DFT results

CaPbCdO$_2$ICl (Cm, monoclinic) by HSE06 hybrid DFT (remark: doubtful: it includes the strain energy of another functional's geometry) → mixing energy relative to CaPbCdO$_2$Cl$_2$ and CaPbCdO$_2$I$_2$ in the Cm structure -5.419 meV/atom
bismuth indium selenide BiInSe$_2$ (R3m, rhombohedral) by HISS → computed lowest direct band-gap energy E$_{dir}$ 0.833 eV
YOF (F-43m), on the lattice of LaOF by B1WC → computed lowest direct band-gap energy E$_{dir}$ 6.430 eV; vs experiment: unstrained YOF (R-3m): band gap = 7.2 eV (powder)
SrCa$_3$N$_2$F$_2$ (R$\bar{3}$m, rhombohedral) by r2SCAN meta-GGA → average high-frequency dielectric constant 4.083, direction-averaged n(0) 2.021, signed birefringence (n$_ε$ − n$_ω$) 0.001
Al$_2$AsSb (P$\bar{4}$m2, tetragonal) by GGA-PBEsol (remark: doubtful) → average high-frequency dielectric constant 11.30, direction-averaged n(0) 3.362
Ta$_2$ZrAsP$_2$ (Amm2, orthorhombic) by HSE06 hybrid DFT (remark: doubtful: it includes the strain energy of another functional's geometry) → enthalpy of formation -1.02 eV/atom
lithium niobite (LiNbO$_2$), biaxial ε$_∥$ = +2%, (10$\bar{1}$0) plane by PET-OMat-S+D3(BJ) (machine-learned potential) → min. optical phonon freq. at Γ (imag. as negative) 57.56 1/cm
intermetallic Nb$_3$In (P4/mmm, tetragonal) by MACE-MPA-0 (machine-learned potential) → volume per atom 19.1 Å³/atom; vs experiment: Nb3In (Pm-3n): volume = 18.64 Å³/atom (diffraction)
intermetallic Ir$_2$MnGa (P4/mmm, tetragonal), keeping the Ir$_2$ZnGa lattice by optB86b-vdW → mean density of states in a window of roughly ±0.2 eV centred on E$_F$ 0.669 states/eV per atom, average band velocity magnitude at E$_F$ 2.795 10⁵ m/s, spin polarization near the Fermi level 87.44 %, largest local spin magnetic moment μ$_{spin}$ 3.456 μB
InAl3N4 (P3m1), at 8 GPa by r2SCAN meta-GGA → volumetric change -3.863 %
cadmium mercury manganese sulfide Cd$_2$HgMnS$_4$ (R3m, rhombohedral) by PET-OMat-S (machine-learned potential) (remark: not the ground state; without LO-TO splitting) → highest phonon wavenumber at q = 0 (without LO–TO splitting) 301 1/cm
Ge2STeSe2 (Cm) by rev-vdW-DF2 (remark: doubtful: the gap is so narrow that the bands may be inverted) → directionally averaged hole effective mass (harmonic mean) 1.445 m₀
magnesium iridium rhodium germanide Mg$_4$IrRhGe$_2$ (P$\bar{6}$m2, hexagonal) by GGA-PBEsol → volume per atom 17.1 Å³/atom
Ir3CuAl4 (P4/mmm) by HSE06 hybrid DFT → min. optical phonon freq. at Γ (imag. as negative) 76.61 1/cm
intermetallic VCu$_2$ (Cmcm, orthorhombic), keeping the VAu$_2$ lattice by rev-vdW-DF2 → net magnetization 0.00 μB/atom
AgMnInS3 (P1), +1% biaxial strain in the (001) plane by r2SCAN meta-GGA → computed energy band gap 1.05 eV